## tetragonal NdCoOsSi₂ (neodymium cobalt osmium silicide) [I-4m2]
r2SCAN meta-GGA results
atomic volume: 16.4 Å³/atom

## chalcopyrite MgSiP2 [I-42d]
HSE06 hybrid DFT results
atomic volume: 20.8 Å³/atom
experiment: volume 20.65 Å³/atom (diffraction)